Within PBE+U, Tl2NiFeF7 (space group #74) is found to have a lattice constant a of 7.761 Å, a lattice constant b of 10.78 Å and a lattice constant c of 8.366 Å.
Mo2PtNi (space group P2/m) was studied in PBEsol, where its density of states within about 0.2 eV of the Fermi level equals 1.040 states/eV per atom and its mean Fermi velocity equals 4.416 10⁵ m/s.
Within MACE-MPA-0 (machine-learned potential), cubic lead zirconate is found to have a shear modulus (Hill average) of 73.65 GPa, a Young's modulus (Hill average) of 191.6 GPa, an elastic constant C11 of 296.2 GPa, an elastic constant C12 of 92.46 GPa and an elastic constant C44 of 59.13 GPa. In experiments on it, the C11 is 180 GPa (cubic perovskite, single crystal, paraelectric phase, just above Tc, slightly clamped, Brillouin light scattering) and the C44 is 62.6 GPa (cubic perovskite, single crystal, paraelectric phase, close to the antiferroelectric transition temperature, Brillouin light scattering).
Within LDA, Ag2H (space group #164) is found to have a volume of 11.7 Å³/atom.
Within AM05, rocksalt indium phosphide (remark: doubtful: it includes the strain energy of another functional's geometry) is found to have an energy relative to the zinc blende structure of 206.2 meV/atom.
MoSeTe (space group #186) (under biaxial strain of +1% in the (0001) plane, other dimensions fixed) was studied in PBE+D3(BJ) (remark: doubtful), where its mean electronic relative permittivity equals 16.44 and its long-wavelength refractive index (mean over directions) equals 4.055.
Bi6TeSe5 (space group #156) was studied in PET-OMAD-S+D3(BJ) (machine-learned potential), where its formation energy equals -0.29 eV/atom.
Within PBE, BaMgTi2O6 (space group R3m) is found to have a mean electron effective mass of 2.19 m_e.
Within PBEsol, NbBSi2 (space group #160) (in the NbBGe2 lattice) is found to have a mean distance to the nearest neighbour of 2.357 Å and a mean distance from the Si site to its first shell of neighbours of 2.865 Å.
Within WC, ScAlN2 (space group #187) (+3% [1-100]/[0001] shear strain) is found to have a calculated band gap of 1.65 eV.
SnSe (space group Fm-3m) (on the lattice of CdSe) was studied in r2SCAN, where its bulk modulus equals 101 GPa. As measured, unstrained SnSe (alpha-SnSe, GeS type, orthorhombic Pnma) has a bulk modulus of 31.1 GPa (synchrotron powder XRD in DAC).
Within HSE06@PBE, a two-dimensional crystal of W2MoS5Se is found to have a calculated smallest direct gap of 2.204 eV.
cubic Laves phase CaPt2 was studied in r2SCAN, where its bulk modulus equals 148 GPa.
Within LDA, CrFePtPd (space group #25) (+3.38% [001]/[010] shear strain) (remark: doubtful: differences from other cells or methods may come from unequal k-meshes, smearings or other settings) is found to have a largest spin moment on one atom of 2.736 μB.
Within WC, In3Ga3N4As2 (space group #156) is found to have a density of states within about 0.4 eV of the Fermi level of 0.078 states/eV per atom.
Sb2Te3 (space group Pnma) (+1.2% uniaxial strain along [001]) was studied in PBE+D3(BJ), where its longest distance from Te to its first shell of neighbours equals 3.296 Å and its mean transverse strain equals -0.457 %.
wurtzite indium arsenide was studied in PBE, where its volume equals 29.6 Å³/atom. Experimentally, InAs (F-43m) has a volume of 27.79 Å³/atom (diffraction).
Within GW (G0W0@PBEsol), zincblende zinc sulfide (biaxial ε_∥ = -0.5%, (001) plane) is found to have a calculated smallest direct gap of 3.341 eV. Experiment gives unstrained ZnS (zincblende, F-43m) a band gap of 3.54 eV (300 K, direct).
Y3Sc2InN6 (space group #8) (biaxial ε_∥ = -0.75%, (010) plane) was studied in PBEsol, where its mean electron effective mass equals 0.32 m_e.
Within HSE06, PbCrO3 (space group Pm-3m) (remark: not the ground state) is found to have a largest spin moment on one atom of 2.428 μB. In the lab, it shows an ordered moment of 2.1 μB (cubic perovskite, for Cr).
InAlPSb (space group #25) (at 1 GPa) was studied in revTPSS, where its density of states within about 0.2 eV of the Fermi level equals 0.360 states/eV per atom and its mean Fermi velocity equals 9.517 10⁵ m/s.
Within PBE, perovskite calcium hafnate (biaxial ε_∥ = +1.5%, (100) plane) is found to have a mean electron effective mass of 0.81 m_e.
Within PET-MAD-S 1.6 (machine-learned potential), Ga2AlP3 (space group P3m1) (remark: without LO-TO splitting) is found to have a highest zone-center phonon frequency of 441 cm-1.
Within CHGNet 0.3.0 (machine-learned potential), NiCu2Zn (space group #123) (biaxial ε_∥ = -1.6%, (001) plane) is found to have an energy relative to the unstrained cell of 2.694 meV/atom and a mean in-plane stress, positive in tension of -2.482 GPa.
Al3PAs2 (space group #119) (uniaxially strained by +3.6% along [001], zero transverse strain) was studied in HSE06@PBE, where its calculated band gap equals 2.07 eV.
Within PBE, HfSnC2 (space group #8) (+1.5% [010]/[001] shear strain) is found to have a mean distance to the nearest neighbour of 2.184 Å, a shortest distance from Hf to its first shell of neighbours of 2.178 Å and a longest distance from Hf to its first shell of neighbours of 2.188 Å.
Within rigid-ion Morse (force field), BaAl2TiO6 (space group #155) (remark: without LO-TO splitting) is found to have a highest zone-center phonon frequency of 847 cm-1.
Within PBEsol, YRu4Al8 (space group #139) (in the YFe4Al8 lattice) is found to have a calculated band gap of 0.00 eV.
Within PBEsol, ScRh6C2Te2 (space group Pm) is found to have a volume of 15.1 Å³/atom.
CaTiO2Te (space group #156) (+2.25% [0001]/[1-100] shear strain) was studied in PBE (remark: without LO-TO splitting), where its highest zone-center phonon frequency equals 550 cm-1.
SnGe3HfSiN8 (space group #6) was studied in PBE, where its volume equals 13.7 Å³/atom.
cubic perovskite calcium titanate (at 6 GPa) was studied in GW (G0W0@PBE), where its calculated band gap equals 3.48 eV. In experiments on CaTiO3 (Pnma) at ambient pressure, the band gap is 3.4 eV (single crystal).